compound & space group & case & functional & remark & result & experiment \\
\hline
naphthalene (C$_{10}$H$_8$) & - & under an applied pressure of 1.5 GPa & r²SCAN+D3(BJ) & - & cell volume per atom 8.3 Å³ per atom & C10H8 (P21/c) at ambient pressure: volume 9.51 Å³/atom (293 K, diffraction) \\
VMo$_4$S$_4$Se$_6$ & P3m1, #156 & - & r²SCAN+rVV10 & - & total magnetic moment per atom 0.07 μB/atom & - \\
In2Mg2O5 & P-3m1 & - & rev-vdW-DF2 & doubtful & hole conductivity effective mass (directional harmonic mean) 0.839 m_0 & - \\
Mn$_2$Fe$_2$CoNi$_3$ & Fmmm, #69 & - & HSEsol & doubtful: the cells may differ in a second way, such as a distortion that only some of them made, so their differences needn't come from the stated change & total magnetic moment per atom 0.25 μB/atom & - \\